First-principles data

GGA-PBEsol run on FeBi2PbO6 [R3, no. 146], R3 ordering, 42% unlike pairs (remark: doubtful: the cells may be in different spin or electronic states, so their differences needn't come from the stated change) finished: volume = 13.6 Å3/atom
PET-OMat-S (machine-learned potential) run on AgAuNiIn [P3m1] finished: volume = 17.5 Å3/atom
DFT-LDA run on Kr [P63/mmc] finished: volume = 37.8 Å3/atom
r²SCAN run on cadmium cyanamide [P6_3/mmc, no. 194] finished: volume = 13.3 Å3/atom; vs experiment: CdCN2 (R-3m): volume 13.10 Å³/atom (diffraction)
MS0 run on Cs3Rb2AuSbAs [R3m] finished: volume = 41.5 Å3/atom
GGA-PBEsol run on Cu2GaAlO2Se2 [C2, no. 5] finished: volume = 15.7 Å3/atom
SevenNet-l3i5 (machine-learned potential) run on TlCuO2 [P6_3/mmc, no. 194], +3% (0001) biaxial strain finished: volume = 16.6 Å3/atom
r2SCAN+rVV10 run on Bi3SbTe6 [R-3m], at 6 GPa finished: volume = 30.5 Å3/atom